compound; space group; case; method; remark; result; measured
Ta4Ir; No. 87; -; r2SCAN; -; mean atomic volume 17.1 Å³/atom; -
KInSe2; R-3m; on the lattice of AgInSe2; HSE06; -; "calculated minimum vertical band gap 2.875 eV; Voigt–Reuss–Hill shear modulus 32.45 GPa; Hill Young's modulus EH 86.90 GPa; elastic constant C11 132.8 GPa; elastic constant C12 67.17 GPa; elastic constant C13 75.85 GPa"; KInSe2 (C2/c): band gap = 2.71 eV (film, UV/visible spectroscopy)
PO2; No. 204; -; r²SCAN+D3(BJ); -; "mass density 2.443 g cm⁻³; avg. NN distance rNN 1.451 Å; cell parameter a 8.008 Å; mean bond length between the P site and its 2 nearest neighbours 1.451 Å"; PO2 (phase not stated): density = 2.54 g/cm³ (294 K, orthorhombic)
V3Ru2; No. 123; +1% biaxial strain in the (110) plane; PBEsol; doubtful; strain energy per atom 3.270 meV per atom; -
Ga2CrTeO8; No. 65; +2.4% biaxial strain in the (001) plane; r2SCAN; -; "cell parameter a 6.435 Å; lattice constant b 6.681 Å; cell length c 5.910 Å; mass density 5.843 g cm⁻³; avg. NN distance rNN 1.930 Å; shortest bond length from Ga to its first coordination sphere 1.954 Å"; -
GaB4P5; No. 160; -; r2SCAN; -; near-Fermi-level density of states (DOS, window half-width ≈ 0.2 eV) 0.066 states/eV per atom; -
Ni5Ge2Si3; No. 10; -; LDA (VWN); -; calculated band gap 0.00 eV; -
IrPd7; Fm-3m; -; SevenNet-l3i5 (machine-learned potential); -; "aggregate compressional wave velocity VP 4.595 km/s; polycrystalline shear wave velocity 2.179 km/s; elastic-constant Debye temperature TD 294.1 K"; -
Be2HgSSe2; No. 36; -; PBEsol; -; enthalpy of formation -0.63 eV/atom; -
MoNi2Cu; No. 123; -; PET-OMat-S (machine-learned potential); -; enthalpy of formation -0.01 eV/atom; -
SnPbSi4CGe5; No. 146; +1.6% biaxial strain in the (0001) plane; PBEsol; -; "near-Fermi-level density of states (DOS, window half-width ≈ 0.4 eV) 0.210 states/eV per atom; strain energy per atom 4.487 meV per atom; average in-plane stress (tensile positive) 2.201 GPa"; -
Zn4O3Se; I-42m; on the lattice of Zn4O3S; WC; -; calculated minimum vertical band gap 0.468 eV; -